First-principles data

formula, symmetry, system, method, remark, electron effective mass m* [m0], measured
trigonal C2 Pd1 Rb2, "P3̄m1, trigonal", on the lattice of K2PdC2, PBEsol, -, 0.43, -
rhombohedral Cl7 Ga4, "R3̄m, rhombohedral", at 4 GPa, r2SCAN, -, 0.58, -
monoclinic Al4 In1 Sb5, "Cm, monoclinic", -, PBEsol, doubtful, 0.17, -
wurtzite ZnSe, "P6₃mc, hexagonal", -1.5% biaxial strain in the (0001) plane, PBE, -, 0.10, unstrained ZnSe (F-43m): electron mass 0.13 m_e